Sc3RuC4 [Immm] | DFT (PBEsol) | unit cell dimension a 3.283 Å | lattice constant b 4.465 Å | c 12.27 Å | ρ 5.246 g/cm3 | mean nearest-neighbour distance 1.871 Å; vs lab value: a = 3.311, b = 4.489, c = 12.385 Å (293 K, diffraction, on the paper's own axes)
Sn2GeSi [Pm], uniaxial strain ε = -2% along [001] | DFT-LDA | strain energy 3.646 meV atom⁻¹ | applied uniaxial stress (σ > 0 for tension) -2.145 GPa
LaNaO2 [R-3m], at the lattice parameters of LaCuO2 | PET-OMAD-S (machine-learned potential) (remark: without LO-TO splitting) | ω_max(Γ) 672 cm-1
CaCuF3 [P2/m] | DFT (PBE) | average volume per atom 18.1 Å^3/atom
SiO2 [C2/c], uniaxial strain ε = -0.8% along [001] | HSE06@PBE | calculated E_gap 7.53 eV; vs lab value: unstrained SiO2 (α-quartz, P3121): band gap = 8.9 eV
HgMg3S2Se2 [P3m1], -1% (11-20) biaxial strain | HSE06@PBE | calculated minimum direct energy gap 2.086 eV
TiTaNbC3 [I4mm], +1% uniaxial strain along [110] | r2SCAN+rVV10 | electronic density of states near the Fermi level (within about 0.2 eV) 0.317 states/eV per atom
GaAl4Sb5 [R3m] | DFT (PBE) | electron effective mass m* 0.05 mₑ
Sn2HgN2 [P4mm] | PET-OMAD-S (machine-learned potential) (remark: without LO-TO splitting) | ω_max(Γ) 461 cm-1
MgZnO2 [P-6m2], uniaxial strain ε = +1.6% along [0001] | r2SCAN meta-GGA | calculated minimum direct energy gap 2.502 eV; vs lab value: MgZnO2 (alloy, P63mc): band gap = 4.5 eV (film)
TiMoRu3Co3 [Pm] | DFT (PBE) | electronic density of states near the Fermi level (within about 0.2 eV) 1.199 states/eV per atom
Au3Ag2In2Sn2 [Imm2], -2.25% (100) biaxial strain | SevenNet-0 (machine-learned potential) | strain energy 2.597 meV atom⁻¹ | average in-plane normal stress (+ tensile, − compressive) -0.832 GPa
InBNAs [P3m1] | DFT (PBE) | ΔE_f -0.03 eV atom⁻¹
LuYO3 [P3m1], at 10 gigapascals | SevenNet-0 (machine-learned potential) | average volume per atom 12.5 Å^3/atom
Na2TeO4 [Fddd] | DFT (PBE) | average volume per atom 16.2 Å^3/atom; vs lab value: Na2TeO4 (Pbcn): volume = 13.22 Å³/atom (diffraction)
ZnN2O6 [Pa-3], uniaxial strain ε = +3% along [111] | DFT (PBEsol) | average volume per atom 11.8 Å^3/atom